Computed values

1. tetragonal MgBeGe2P4 (I-4, #82), fixed MgBeSi2P4 cell: DFT (PBEsol) (remark: doubtful) static k value 12
2. NbW5 (P-3m1): DFT (PBEsol) minimum optical phonon frequency ω_min at the Γ point (imaginary modes negative) 152.3 1/cm, phonon contribution to the basal-plane electrical resistivity at 300 K 3.924 μΩ·cm, c-axis ρ_e-ph at 300 K 4.015 μΩ·cm, e-ph coupling constant 0.210, 300 K electron mean free path 23.67 nm
3. monoclinic In3P2As (Cm, #8): TASK effective mass of electrons 0.08 mₑ
4. orthorhombic Hf-Au compound Hf5Au (Cmmm, #65): DFT (PBEsol) electronic density of states near the Fermi level (within about 0.2 eV) 1.175 states/eV per atom, Voigt–Reuss–Hill shear modulus 36.43 GPa, Young's modulus E in the Hill approximation 99.50 GPa, Poisson's ratio (Hill) 0.366, polycrystalline longitudinal sound velocity 3.413 km/s, isotropic aggregate V_S 1.571 km/s
5. rhombohedral Mo-Ag compound MoAg2 (R-3m, #166): RPA@r²SCAN E_form 0.4 eV per atom
6. Sr2FeO2Cl2 (I4/mmm): r²SCAN-L electronic density of states near the Fermi level (within about 0.2 eV) 0.249 states/eV per atom, spin polarization around the Fermi energy -71.36 %, largest on-site spin moment 3.227 μ_B
7. tetragonal silver cadmium aluminum telluride (AgCd2AlTe4) (I-42m, #121), (001) plane strained biaxially by -1.5%: r2SCAN meta-GGA minimum optical phonon frequency ω_min at the Γ point (imaginary modes negative) 32.48 1/cm
8. tetragonal Al-Cu compound Al2Cu (I41/amd, #141): DFT (PBEsol) average volume per atom 15 Å³ per atom [observed: Al2Cu (I4/mcm): volume = 14.96 Å³/atom (diffraction)]
9. orthorhombic Sn4SeTe3 (Pmmm, #47): MACE-MPA-0 (machine-learned potential) E_form -0.3 eV per atom
10. monoclinic Fr2K2Br3Cl (Pm, #6): r2SCAN meta-GGA average distance d_avg from Cl to the 6 nearest atoms 3.428 Å, average distance d_avg from Br to the 6 nearest atoms 3.505 Å
11. ScZr2N3 (Immm): DFT-LDA (remark: doubtful: it includes the strain energy of another functional's geometry) E_form -2.5 eV per atom
12. triclinic vanadium tantalum tungsten germanide (V2TaWGe8) (P-1, #2): DFT (PBEsol) polycrystalline longitudinal sound velocity 5.856 km/s, isotropic aggregate V_S 3.643 km/s, Debye temperature Θ_D from the average sound velocity 486.3 K